A (111)-oriented surface of Pt (16.0 Å film) was studied in DFT-PBEsol (remark: doubtful: it includes the strain energy of another functional's geometry), where its E_surf equals 1.96 J/m². When Pt (Fm-3m) is measured, the mean surface energy is 2.49 J/m² (by extrapolating the liquid's surface tension to 0 K).